Calculated properties

rutile SnO₂, geometry optimized with r2SCAN; r2SCAN with spin-orbit coupling, by independent particles and with the shift to HSE06's gap, where absorption reaches 1 per μm; calculated optical bandgap: 3.62 eV; vs lab value: band gap 3.8 eV (rutile, powder, UV-vis-NIR diffuse reflectance)